Simulation summary

| Compound | Space group | System | Functional | Result | experiment |
|---|---|---|---|---|---|
| MoAlO2 | R-3m | at 8 GPa | rSCAN | DOS within ~0.2 eV of E_F 0.244 states/eV per atom; avg. Fermi velocity v_F 6.865 10⁵ m/s | - |
| Hf6InBi | Pm-3, #200 | - | HSE12s | DOS within ~0.2 eV of E_F 0.903 states/eV per atom | - |
| RbKBa2Sb2 | P-6m2, #187 | - | SevenNet-l3i5 (machine-learned potential) | average volume per atom 41 Å^3/atom | - |
| niobium metal | - | - | SCAN | average volume per atom 18 Å^3/atom | volume 17.98 Å³/atom (diffraction) |